Calculations on monoclinic gallium oxide with GGA-PBEsol yield a formation energy of -2.0 eV per atom. When it is measured, the formation enthalpy is -1089.1 kJ/mol, or -2.2576 eV/atom (monoclinic, 298 K).
Calculations on TlH2N (P21/m) (+1.5% biaxial strain in the (001) plane) with r2SCAN+rVV10 yield a length of lattice vector b of 3.544 Å, a mean nearest-neighbour (NN) spacing of 1.379 Å, a min. N–1NN distance of 1.025 Å and a first-shell N bond distance (max.) of 1.025 Å.
With r²SCAN, we obtain for cubic tribarium tungstate (Ba3WO6) (Fm-3m) (at a pressure of 5 GPa) (remark: doubtful) a harmonic mean of the directional hole effective masses of 0.843 m_0.
With GGA-PBEsol, we obtain for monoclinic BeCdZn2TeSe3 (Pm) a V/N of 24 Å^3/atom.
With r2SCAN+SOC, we obtain for tetragonal Hf3Pb2 (P4/mbm) a V/N of 23 Å^3/atom.
With sX-LDA, we obtain for rock-salt zinc oxide a calculated energy band gap of 3.0 eV. Experiment gives ZnO (P63mc) a band gap of 3.37 eV (powder, 10 K, photoluminescence).
Calculations on rhombohedral tetraindium triselenide (In4Se3) (R-3m) with PET-OMAD-S (machine-learned potential) yield an elastic stiffness constant C44 of 24.02 GPa, a Poisson's ratio (Voigt–Reuss–Hill average) of 0.345, an isotropic aggregate VP of 3.330 km s⁻¹, a polycrystalline shear wave velocity of 1.621 km s⁻¹ and an elastic Debye temperature θD of 184.7 K. Experimentally, In4Se3 (Pnnm) has a Poisson's ratio of 0.25 (powder, ultrasonic sound velocities), a longitudinal speed of sound of 3.15 km/s (polycrystal, ultrasonic measurement), a transverse speed of sound of 1.81 km/s (polycrystal, ultrasonic measurement) and a Debye temperature of 198 K (from elastic constants, ultrasonic pulse-echo).
Calculations on tetragonal HfTi4N5 (I4/mmm) with r²SCAN yield an elastic stiffness constant C33 of 559.5 GPa, an elastic stiffness constant C44 of 164.3 GPa, a Poisson's ratio (Voigt–Reuss–Hill average) of 0.228, an isotropic aggregate VP of 8.565 km s⁻¹, a polycrystalline shear wave velocity of 5.083 km s⁻¹ and an elastic Debye temperature θD of 778.0 K.